sodium ferrite [No. 122] (transition: Néel) was studied in r2SCAN+U fit to orders, mean field, where its mean-field Néel temperature by the fit to orders equals 1145 K.
Within DD-r2SCANH with spin-orbit coupling, bismuth oxyselenide [No. 164] is found to have a calculated band gap of 1.68 eV.
Li3LuIn2Pb2 [No. 47] was studied in r²SCAN, where its energy of formation equals -0.29 eV/atom.
KBiTi2O6 [Imm2] was studied in r²SCAN, where its density equals 5.25 g/cm³ and its cohesive energy equals 5.37 eV/atom. Experiment gives K0.5Bi0.5TiO3 (alloy, tetragonal, P4mm) a density of 5.77 g/cm³ (ceramic, 298 K, X-ray density, powder XRD Rietveld).
Within r²SCAN, BiOF [P-62m] is found to have a volume of 13.8 Å³/atom. In experiments on BiOF (P4/nmm), the volume is 14.66 Å³/atom (diffraction).
bct-boron nitride was studied in vdW-DF-cx, where its volume equals 6.2 Å³/atom. As measured, BN (F-43m) has a volume of 5.91 Å³/atom (diffraction).
Within r²SCAN, Cu2NiFeO4 [No. 10] is found to have a density of 5.85 g/cm³, an energy above competing phases of 53 meV/atom, a cohesive energy of 4.63 eV/atom and a states at Fermi level of 0.52 per eV per atom.
Within r²SCAN, SmOs2Si2 [No. 139] (remark: 4f moments left out) is found to have a net moment of 0.00 μB/atom.
W9B4P4 [No. 115] was studied in r²SCAN, where its bulk modulus equals 296 GPa.
LiMnSbO4 [P4/nmm] was studied in r2SCAN+U, where its largest atomic moment equals 4.10 μB, its magnetisation equals 0.00 T and its lead of parallel spins over the best other order equals -129 meV per magnetic atom.
Within r²SCAN, BaFe2SeS3 [No. 8] is found to have a largest atomic moment of 3.18 μB and a magnetisation of 0.00 T.
Within PBE+U, CrO(OH) [R3m] (remark: the magnetic order is undecided) is found to have a net moment of 0.75 μB/atom.
Within r2SCAN+U+rVV10, K2MnAuF8 [No. 12] is found to have a volume of 15.5 Å³/atom.
Within r²SCAN, ScNiGa4Si [P4/mmm] is found to have a calculated band gap of 0.00 eV.
Within the free ion's multiplets, Sm6MoTe2 [P-62m] is found to have a free f ion's effective moment at 300 K of 1.6 μB.
Ho5In3 [No. 127] was studied in r²SCAN, where its energy of formation equals -0.47 eV/atom.
boron oxide [No. 176] was studied in r2SCAN+rVV10, where its shear modulus equals 26.1 GPa and its Young's modulus equals 63.5 GPa. Experiment gives B2O3 (amorphous, glass) a shear modulus of 6.7 GPa (ultrasonic) and a Young's modulus of 17.4 GPa (ultrasonic).
CaBi2Te2S2 [R-3m] was studied in HSE06 with spin-orbit coupling, where its excess of the least direct gap over the band gap by HSE06 with spin-orbit coupling equals 0.00 eV and its narrowing of HSE06's band gap by spin-orbit coupling equals 1.04 eV.
YNbN2I2 [No. 11] was studied in r2SCAN+D4, where its calculated least direct gap equals 1.66 eV.
cesium tin iodide [No. 173] was studied in HSE06, where its calculated band gap equals 3.43 eV.
beta-silver cadmium iodide [No. 82] was studied in r2SCAN+rVV10, where its energy of formation equals -0.44 eV/atom.
Rb2FeCl6 [Fm-3m] was studied in r2SCAN+U+rVV10, where its energy of formation equals -1.50 eV/atom.
Ba3MgTa2O9 [P-3m1] was studied in r2SCANh, where its energy of formation equals -3.32 eV/atom.
CdFeVO5 [No. 15] was studied in r2SCAN+U, where its largest atomic moment equals 3.96 μB, its magnetisation equals 0.00 T and its lead of parallel spins over the best other order equals -98 meV per magnetic atom.